CaZnIn5 [P4/mmm, no. 123] by r2SCAN+rVV10+SOC → average DOS within approximately ±0.4 eV of the Fermi level 0.388 states/eV per atom
LaMnAl3 [Pm-3m, no. 221], neutral Al antisite on the La site, 40-atom supercell by LDA → average DOS within approximately ±0.4 eV of the Fermi level 0.416 states/eV per atom
L12-ordered CoPt3 by r2SCAN → average DOS within approximately ±0.4 eV of the Fermi level 0.792 states/eV per atom, spin polarisation in the vicinity of the Fermi level -18.56 %, highest spin moment of any atom 2.289 Bohr magnetons [experiment: ordered moment = 1.64 μB (for Co, polarized neutron diffraction)]
Heusler TiCo2Al, substitutional W impurity at the Ti site, doped with 25% tungsten by r2SCAN → average DOS within approximately ±0.4 eV of the Fermi level 0.316 states/eV per atom, spin polarisation in the vicinity of the Fermi level 89.65 %, M_tot per cell 6 Bohr magnetons, highest spin moment of any atom 1.010 Bohr magnetons
Hf2Mo3Si4 [P2_1/c, no. 14] by rev-vdW-DF2 → average DOS within approximately ±0.4 eV of the Fermi level 0.550 states/eV per atom
Pt5SSe8Te [P3m1], neutral S-on-Pt antisite (site 1 of 5), 45-atom cell by r2SCAN+D3(BJ) → average DOS within approximately ±0.4 eV of the Fermi level 0.224 states/eV per atom
La3Ta2N6 [I4/mmm, no. 139] by r2SCAN+SOC → average DOS within approximately ±0.4 eV of the Fermi level 0.197 states/eV per atom
Ba3Au4 [R-3, no. 148], substitutional Pt impurity at the Au site (site 1 of 3), site fraction 1/16 by optB88-vdW → average DOS within approximately ±0.4 eV of the Fermi level 0.495 states/eV per atom
Ti2IrPdCu2Al2 [P-4m2, no. 115], substitutional Fe impurity at the Pd site, site fraction 1/4 by HSE06 → average DOS within approximately ±0.4 eV of the Fermi level 0.458 states/eV per atom
W4MoC5 [P-6m2], Ta substituting for W (site 1 of 2), 1 in 16 by r2SCAN+SOC → average DOS within approximately ±0.4 eV of the Fermi level 0.187 states/eV per atom
Ta2V3Co [R-3m, no. 166], substitutional Nb impurity at the vanadium site, site fraction 1/12 by PBEsol → average DOS within approximately ±0.4 eV of the Fermi level 1.081 states/eV per atom
Cu8Sb [I4/mmm], neutral Cu vacancy (next to 11 Cu and 1 Sb), 27-atom cell by LDA → average DOS within approximately ±0.4 eV of the Fermi level 0.294 states/eV per atom